Simulation summary

r2SCAN run on LiNiCr4S8 [F-43m, #216] finished: largest atomic moment = 2.66 μB, magnetisation = 0.43 T
r2SCAN run on Na3RuO3 [Cmcm, #63] finished: largest atomic moment = 0.50 μB, magnetisation = 0.00 T, lead of parallel spins over the best other order = -5 meV per magnetic atom
r2SCAN run on MgMnAs [P4/nmm, #129] finished: largest atomic moment = 3.52 μB, magnetisation = 0.00 T, size of the spin polarisation at Fermi level = 0.0 %, lead of parallel spins over the best other order = -10.2 meV per magnetic atom
r2SCAN run on K7CuF9 [C2/m, #12] finished: largest atomic moment = 0.70 μB, magnetisation = 0.00 T, lead of parallel spins over the best other order = -78 meV per magnetic atom
r²SCAN+U run on Sr3CrO5 [Pmmm, #47] (remark: the magnetic order is undecided) finished: largest atomic moment = 1.66 μB, magnetisation = 0.00 T, size of the spin polarisation at Fermi level = 0.0 %, lead of parallel spins over the best other order = -2 meV per magnetic atom
r2SCAN run on BaCrMnAs2 [Cccm] finished: largest atomic moment = 3.83 μB, magnetisation = 0.00 T, size of the spin polarisation at Fermi level = 0.0 %, lead of parallel spins over the best other order = -290 meV per magnetic atom
PBE run on NaLa2RuO6 [P21/c] finished: largest atomic moment = 1.49 μB, magnetisation = 0.00 T, lead of parallel spins over the best other order = -16 meV per magnetic atom [expt.: ordered moment 1.87 μB (monoclinic double perovskite, for Ru, 4 K, neutron powder diffraction)]
r2SCAN run on U5Si2P2 [Cmce, #64] finished: largest atomic moment = 2.46 μB, magnetisation = 0.88 T, size of the spin polarisation at Fermi level = 36 %, lead of parallel spins over the best other order = 28 meV per magnetic atom
r²SCAN+U run on Na2CrCl4 [C2/c, #15] finished: largest atomic moment = 3.37 μB, magnetisation = 0.00 T, lead of parallel spins over the best other order = -36.9 meV per magnetic atom
r²SCAN+rVV10 run on AgZrCl7 [C2/m, #12] finished: largest atomic moment = 0.60 μB, magnetisation = 0.00 T, lead of parallel spins over the best other order = -2 meV per magnetic atom
r²SCAN+U run on CaMn3B8O16 [P1] (remark: the magnetic order is undecided) finished: largest atomic moment = 4.26 μB, magnetisation = 0.24 T, lead of parallel spins over the best other order = -5 meV per magnetic atom
r2SCAN run on buetschliite-type K2Mn(SeO3)2 finished: largest atomic moment = 4.27 μB, magnetisation = 0.00 T, lead of parallel spins over the best other order = -8 meV per magnetic atom
HSE06 run on AgMoF8 [I-4m2, #119] finished: largest atomic moment = 0.62 μB, magnetisation = 0.00 T
r²SCAN+U run on Ca2CoReO6 [P21/c] finished: largest atomic moment = 2.57 μB, magnetisation = 0.20 T, lead of parallel spins over the best other order = 27 meV per magnetic atom
r²SCAN+U+rVV10 run on Mn2OCl2 [Fddd] finished: largest atomic moment = 4.07 μB, magnetisation = 0.00 T, lead of parallel spins over the best other order = -69 meV per magnetic atom
r²SCAN+U run on FeB3O6 [P63/m, #176] finished: largest atomic moment = 4.05 μB, magnetisation = 0.00 T, lead of parallel spins over the best other order = -0.5 meV per magnetic atom
r2SCAN run on Mn5PtGa3 [C2/m, #12] finished: largest atomic moment = 3.82 μB, magnetisation = 0.00 T, size of the spin polarisation at Fermi level = 0.0 %, lead of parallel spins over the best other order = -60 meV per magnetic atom
PBE run on CeMnGe [P4/nmm, #129] finished: largest atomic moment = 2.90 μB, magnetisation = 0.00 T, size of the spin polarisation at Fermi level = 0.0 % [expt.: ordered moment 2.3 μB (for Mn, 295 K, neutron powder diffraction)]
r2SCAN run on BaPbFe2O5 [Imma, #74] finished: largest atomic moment = 3.72 μB, magnetisation = 0.00 T, lead of parallel spins over the best other order = -315 meV per magnetic atom
r2SCAN run on TlRuO3 [R-3] finished: largest atomic moment = 1.35 μB, magnetisation = 0.00 T, lead of parallel spins over the best other order = -253 meV per magnetic atom
r2SCAN run on KFe2N2 [I4/mmm] finished: largest atomic moment = 2.39 μB, magnetisation = 0.00 T, size of the spin polarisation at Fermi level = 0.0 %, lead of parallel spins over the best other order = -269 meV per magnetic atom
PBE run on Cs2Pt2CrS4 [Cmcm] finished: largest atomic moment = 3.09 μB, magnetisation = 0.00 T, lead of parallel spins over the best other order = -92 meV per magnetic atom
r²SCAN+U run on BaMo2(PO4)3 [Cc] finished: largest atomic moment = 1.73 μB, magnetisation = 0.00 T, lead of parallel spins over the best other order = -3 meV per magnetic atom
PBE run on NbVS2 [P-3m1, #164] finished: largest atomic moment = 0.79 μB, magnetisation = 0.00 T, size of the spin polarisation at Fermi level = 0.0 %, lead of parallel spins over the best other order = -13 meV per magnetic atom